Computed values

GLLB-SC run on Sb₂AsPO₈, two-dimensional crystal finished: computed bandgap energy = 5.76 eV
DFT-r2SCAN run on rutile-type ZrO2 (P42/mnm), (001) surface, 8.1 Å film finished: surface energy per unit area = 2.06 J/m2 [experimental value: ZrO2 (monoclinic, P21/c): mean surface energy 1.9 J/m² (surface enthalpy, derived from experimental data)]
DFT (LDA) run on Zr₂SnPtS₈ (C2/m, #12), two-dimensional crystal, 2-layer slab finished: computed bandgap energy = 1.02 eV
DFT-r2SCAN run on B20 NiSi (P213) finished: average volume per atom = 11.1 Å³ per atom [experimental value: NiSi (Pnma): volume 12.15 Å³/atom (diffraction)]
HSE06@PBE run on CdI2-type magnesium iodide, two-dimensional crystal, 1 layer thick finished: valence band maximum below the vacuum level = 7.00 eV
MACE-MPA-0 (machine-learned potential) run on tin monophosphide (P3̄m1, #164) (remark: doubtful: it relaxed to a cell whose proportions differ from the given one's by over 8%) finished: average volume per atom = 25.1 Å³ per atom
DFT-PBE run on CrNb₃S₆ (P6₃22, #182) finished: mean density of states in a window of roughly ±0.4 eV centred on EF = 0.218 states/eV per atom, DOS spin polarization near EF = 71.66 %, maximum spin magnetic moment on a single atom = 3.102 Bohr magnetons
DFT (LDA) run on Mg₂SnSiN₄ (I4̄, #82), neutral Mg monovacancy (site 2 of 2), 32 atoms per supercell, pure elements as reference (remark: doubtful: it includes the strain energy of another functional's geometry) finished: energy of formation = 5.76 eV